DFT results

CdAsSe3 (R-3), on the lattice of CdPSe3 by rVV10 (remark: without LO-TO splitting) → ω_max(Γ) 272 cm-1
MoSSe (Cm), +1.5% biaxial strain in the (100) plane by r2SCAN+D3(BJ) (remark: without LO-TO splitting) → ω_max(Γ) 433 cm-1; vs experiment: MoSSe (Janus 2H-type monolayer, P3m1): highest zone-centre phonon 441 cm⁻¹ (monolayer, 298 K, Raman)
AgTlTe (Cmcm) by DFT (PBEsol) → formation energy from the elements -0.2 eV per atom; vs experiment: AgTlTe (Pnma): formation enthalpy -63.6 kJ/mol (298 K, EMF)
BaZnIn (C2/m) by optB88-vdW (remark: doubtful: it includes the strain energy of another functional's geometry) → formation energy from the elements -0.4 eV per atom
NbRh2 (Cmcm) by SevenNet-0 (machine-learned potential) → formation energy from the elements -0.5 eV per atom
LaTaO4 (Cmc21), +3% biaxial strain in the (100) plane by r2SCAN meta-GGA → E_strained − E_unstrained 16.16 meV atom⁻¹, average in-plane stress (σ_xx + σ_yy)/2 (tensile > 0) 6.005 GPa
Ti2AlC (R3m) by MS2 → formation energy from the elements -0.7 eV per atom
ordered NaMgSb0.5As0.5 (P4/nmm), 2 + 2 superlattice by DFT (PBEsol) (remark: doubtful) → mean high-frequency relative permittivity 9.193, Tr(κ_L)/3 at 300 K 1.722 W/m·K, lattice thermal conductivity perpendicular to the c axis at 300 K 2.142 W/m·K, κ_L along the c axis at 300 K 0.884 W/m·K, average lattice thermal conductivity of the isotopically pure crystal at 300 K 1.772 W/m·K, n_∞ (orientational average) 3.032
Y2ScZn3 (P4/mmm) by r2SCAN meta-GGA → mean density of states in a window of roughly ±0.2 eV centred on E_F 0.869 states/eV per atom, isotropically averaged Drude plasma energy 4.074 eV, ab-plane unscreened plasma frequency 4.329 eV, Drude plasma frequency for light polarized along c 3.511 eV, (ρλ)_avg over directions 12.38 10⁻¹⁶ Ω m², in-plane ρλ product 11.23 10⁻¹⁶ Ω m²
InAl3N4 (R3m), +3.6% biaxial strain in the (0001) plane by CHGNet 0.3.0 (machine-learned potential) → volume 12 A^3/atom
strontium dialuminate (SrAl4O7) (C2/c), +1% biaxial strain in the (001) plane by DFT (PBEsol) → volume 13 A^3/atom; vs experiment: unstrained SrAl4O7 (C2/c): volume 13.03 Å³/atom (diffraction)
NaH2I (P21/m) by PBEsol+D3 (remark: without LO-TO splitting) → ω_max(Γ) 4138 cm-1